DFT results

monoclinic Zn2Cd2Te3Se(30-1) (space group C2); r²SCAN; surface formation energy: 0.30 J/m²
tetragonal RuV2(001) (space group I4/mmm); r²SCAN; electron work function: 3.32 eV
monoclinic Al2Si2O7(11-1) (space group C2/c); r2SCAN+rVV10; EA (semi-local DFT): 2.36 eV; E_vac − E_VBM (semilocal DFT): 8.42 eV
Cu2HgO4 (space group I41/a); r²SCAN; crystallographic density Dx: 8.38 g cm⁻³; ΔE vs. competing phases: 0 meV atom⁻¹; cohesive energy (E_coh): 3.36 eV atom⁻¹
rhombohedral TiHfN2 (space group R-3m), temperature: 1600; PET-MAD, by classical dynamics at 300 K; linear thermal expansivity at 300 K by molecular dynamics using a universal machine-learned force field: 9.4 10⁻⁶/K
Y3Ge5 (space group P-62c); r²SCAN; modulus of rigidity (G): 57 GPa; Young modulus: 139 GPa
orthorhombic Rh2CaB2 (space group Fddd); r²SCAN; V/N: 14.4 A^3/atom; vs measured: volume = 14.29 Å³/atom (diffraction)
triclinic Zr5LiTe10 (space group P-1); r2SCAN+rVV10; enthalpy of formation: -1.09 eV atom⁻¹
ThTa2O7 (space group Imma); G0W0 from r2SCAN; calculated direct–fundamental quasiparticle gap difference (G₀W₀, electron–hole interaction neglected): 0.36 eV
orthorhombic Y2CaGe4O12(021) (space group Cmme); r²SCAN; surface formation energy: 1.19 J/m²
triclinic Cd8Hg3AgSe12 (space group P1); r2SCANh; crystallographic density Dx: 6.19 g cm⁻³; ΔE vs. competing phases: 37 meV atom⁻¹
rhombohedral Cd5Te4S (space group R3m), neutral sulfur vacancy; r²SCAN; M_tot(with vacancy) − M_tot(pristine): 0.00 Bohr magnetons
CdIn2GeN4 (space group I-42m); r²SCAN; V/N: 14.3 A^3/atom
InAl2P3 (space group Cc); HSE06; V/N: 22.1 A^3/atom
WMn2B4 (space group Immm), (114) surface; r²SCAN; electron work function: 4.40 eV
cubic Sc2MnO4 (space group Fd-3m); r²SCAN; elongation of the Wulff shape: 1; equilibrium morphology flatness: 1; ⟨γ⟩_Wulff: 1.41 J/m²; energy of formation of a 5 nm nanocrystal: -3.149 eV atom⁻¹; sphericity of the equilibrium crystal shape: 0.93
tetragonal ZnAg2GeS4 (space group I-42m); r²SCAN; crystallographic density Dx: 4.67 g cm⁻³; ΔE vs. competing phases: 30 meV atom⁻¹; cohesive energy (E_coh): 3.32 eV atom⁻¹; vs measured: ZnAg2GeS4 (tetragonal): density = 4.6799 g/cm³ (calculated from X-ray cell)
orthorhombic CoDySi (space group Pnma); r²SCAN; elongation of the Wulff shape: 1.29; equilibrium morphology flatness: 1.006; largest {hkl} Wulff area fraction: 45 %; ⟨γ⟩_Wulff: 1.43 J/m²; energy of formation of a 5 nm nanocrystal: -0.497 eV atom⁻¹; sphericity of the equilibrium crystal shape: 0.92
Fe3Ni (space group Cmmm), (001) surface; r²SCAN; surface formation energy: 2.45 J/m²
orthorhombic VLa3O6 (space group Cmc21); r2SCAN+U+rVV10; V/N: 15.8 A^3/atom
tetragonal Zn8CdMg7Si16As32 (space group I-4); r2SCANh; calculated electronic band gap: 1.93 eV
cubic NbCsN2 (space group Fd-3m); DD-r2SCANH with spin-orbit coupling; Eg^dir − Eg (DD-r2SCANH): 0.01 eV
hexagonal MnRe3Ta2 (space group P63/mmc); r²SCAN; V/N: 15.7 A^3/atom
orthorhombic Cu2La2O5 (space group Pbam); r²SCAN; modulus of rigidity (G): 61 GPa; Young modulus: 159 GPa